compound & space group & system & observed & functional & remark & result \\
\hline
SnCuNi2 & Fm-3m, No. 225 & shear strain of +3% between the [110] and [001] directions & - & LDA & - & DOS near EF (about ±0.2 eV) 0.535 states/eV per atom; Fermi-surface average of vF 6.243 10⁵ m/s \\
Sn4Si3Ge & P3m1 & -0.75% biaxial strain in the (0001) plane & - & GFN1-xTB (tight binding) & - & energy relative to the unstrained structure 1.124 meV atom⁻¹; avg. in-plane stress (+ = tension) -0.868 GPa \\
Al6NiCo3 & Amm2, No. 38 & lattice parameters set to Ru3NiAl6 values & - & PBEsol & - & DOS near EF (about ±0.2 eV) 0.501 states/eV per atom; spin polarization around the Fermi energy -4.13 %; maximum local spin moment 0.638 Bohr magnetons \\
GaAg3Te4 & I-42m, No. 121 & - & - & HSE06 & - & V/N 31 Å^3/atom \\
FeTa2Si2 & P4/mbm, No. 127 & - & - & PET-OMat-S (machine-learned potential) & - & wavenumber of the lowest-lying optical phonon at the Brillouin zone centre (negative if imaginary) 83.95 cm-1 \\
InMnTa2 & P4/mmm, No. 123 & - & - & vdW-DF2 & - & enthalpy of formation 0.1 eV per atom \\
HfAl2BaO6 & P4/mmm, No. 123 & - & - & GW (G0W0 from r²SCAN) & - & calculated bandgap energy 3.6 eV \\
scheelite-type CaMoO4 & I41/a & - & band gap 3.87 eV (powder, optical band gap) & HSE06 & - & calculated bandgap energy 5.0 eV \\
Ni2Ag2In5Bi & P3m1 & +1.5% biaxial strain in the (0001) plane & - & r2SCAN & - & a-axis lattice constant 4.604 angstrom; lattice parameter c 11.64 angstrom; crystallographic density Dx 8.676 g cm⁻³; mean nearest-neighbour distance 2.752 angstrom; minimum first-shell coordination distance d_min of In 2.647 angstrom; longest In bond length in the first coordination shell 3.496 angstrom \\
Ta7CaO9 & P4/mmm, No. 123 & - & - & HSE06 & without LO-TO splitting & highest-frequency Γ mode without LO–TO splitting 703 cm-1 \\
VNbO5 & P4/nmm & +1.5% uniaxial strain along [100] & - & rev-vdW-DF2 & - & V/N 13 Å^3/atom \\
NbGaBa2O6 & P4/mmm, No. 123 & -2.4% [100] uniaxial strain, lateral dimensions fixed & - & r²SCAN+D3(BJ)-ATM & - & energy relative to the unstrained structure 8.218 meV atom⁻¹; σ (uniaxial, tension positive) -8.660 GPa \\
BiInNa2Br6 & R3, No. 146 & - & - & rSCAN & doubtful: it includes the strain energy of another functional's geometry & enthalpy of formation -1.3 eV per atom \\
CdAgCsS2 & I-4m2, No. 119 & - & - & r2SCAN & - & V/N 27 Å^3/atom \\
CaCrO2 & P4/mmm & - & - & r²SCAN-L & not the ground state & V/N 12 Å^3/atom \\
elemental sulfur & C2/c, No. 15 & - & - & HSE06+D3 & - & calculated direct gap Eg,dir 3.158 eV \\
InHg2CsTe4 & I222, No. 23 & - & - & HSE06 & - & enthalpy of formation -0.6 eV per atom \\
CoRbO6I & P312, No. 149 & - & - & r2SCAN & doubtful: the run may have ended in a false, metastable or unconverged electronic or spin state & DOS near EF (about ±0.2 eV) 0.458 states/eV per atom; spin polarization around the Fermi energy -100 % \\
Zn2Sn5Se3Te4 & Imm2, No. 44 & - & - & LDA & - & DOS near EF (about ±0.4 eV) 0.203 states/eV per atom \\
DySH & P-6m2, No. 187 & - & - & r2SCAN & - & magnetic moment per atom 1.7 μB per atom \\
Nb5Te4 & I4/m, No. 87 & under biaxial strain of +0.5% in the (001) plane & - & r2SCAN & - & DOS near EF (about ±0.2 eV) 0.561 states/eV per atom; energy relative to the unstrained structure 0.450 meV atom⁻¹; avg. in-plane stress (+ = tension) 0.839 GPa \\
Ni2CoNb3Si3 & P3m1, No. 156 & under biaxial strain of -1% in the (0001) plane & - & PBEsol & - & energy relative to the unstrained structure 2.770 meV atom⁻¹; avg. in-plane stress (+ = tension) -2.788 GPa \\
Ta2W & P-1, No. 2 & - & - & PET-MAD-S 1.6 (machine-learned potential) & - & V/N 17 Å^3/atom \\
Zn3Pb2STe4 & R3m, No. 160 & - & - & r2SCAN & - & harmonic mean of the directional hole effective masses 0.335 m₀ \\